r2SCAN meta-GGA predicts that YAlC in Cmcm has a volume of 16.4 Å³/atom.
r2SCAN+rVV10 predicts that Cu6BC5N2 in P3m1 has a volume of 8.7 Å³/atom.
r2SCAN+rVV10 predicts that CaCs2SiTe4 in No. 121 has a volume of 39.3 Å³/atom.
r2SCAN+rVV10 gives AlZr2CsSiTe2 in No. 119 a volume of 25.7 Å³/atom.
HSE06 hybrid DFT predicts that Ti7Ge16WO48 in No. 1 has a volume of 13.0 Å³/atom.
r2SCAN+rVV10 gives PdRuAs6 in No. 201 a volume of 19.4 Å³/atom.
r2SCAN meta-GGA predicts that In2RhZr7 in No. 123 has a volume of 21.4 Å³/atom.
HSE06+D3 predicts that W2RbO4F5 in No. 13 has a volume of 14.7 Å³/atom.
r2SCAN meta-GGA gives Cr5Se8 in No. 12 a volume of 21.6 Å³/atom.
r2SCAN meta-GGA predicts that Fe4MnSb12 in No. 204 has a volume of 22.8 Å³/atom.
HSE06 hybrid DFT predicts that Sr3Ge7Si5O27 in No. 1 has a volume of 12.9 Å³/atom.
r2SCAN meta-GGA gives KBa7V4O16TeI in Cm a volume of 20.9 Å³/atom.
r2SCANh predicts that YN in P63/mmc has a volume of 17.1 Å³/atom. Experiment gives YN (Fm-3m) a volume of 14.50 Å³/atom (diffraction).
r2SCAN meta-GGA predicts that Ag5NiTi4 in No. 123 has a volume of 16.4 Å³/atom.
r2SCAN meta-GGA gives AlCo6W in No. 225 a volume of 11.4 Å³/atom.
r2SCAN+rVV10 gives WAcLa2O6Cl3 in No. 11 a volume of 16.4 Å³/atom.